coesite (SiO2): calculated and measured properties

Shear modulus
- experiment: 60.2 GPa (polycrystal)
- experiment: 61.6 GPa (coesite, 298 K, Voigt-Reuss-Hill average)
- calculated, PBEsol: 56 GPa
- calculated, r2SCAN: 62 GPa
- calculated, r2SCAN+rVV10: 62 GPa

Formation energy
- experiment: -905.59 kJ/mol, or -3.1286 eV/atom (formation enthalpy, coesite, 298 K)
- calculated, r2SCAN+rVV10: -3.05 eV/atom
- calculated, r2SCAN: -3.007 eV/atom
- calculated, MACE-MPA-0 (machine-learned potential): -2.943 eV/atom
- calculated, SevenNet-0 (machine-learned potential): -2.809 eV/atom
- calculated, PBE+D3(BJ): -2.755 eV/atom
- calculated, optPBE-vdW: -2.928 eV/atom
- calculated, HSE06: -2.945 eV/atom
- calculated, r2SCAN0: -3.085 eV/atom
- calculated, PBEsol: -2.857 eV/atom
- calculated, SevenNet-l3i5 (machine-learned potential): -2.763 eV/atom
- calculated, MACE-MPA-0+D3(BJ) (machine-learned potential): -2.993 eV/atom
- calculated, SevenNet-l3i5+D3(BJ) (machine-learned potential): -2.813 eV/atom

Longitudinal speed of sound
- experiment: 8.2 km/s (coesite, 298 K)
- experiment: 8.19 km/s (Voigt-Reuss-Hill average of measured elastic constants)
- calculated, r2SCAN: 8.06 km/s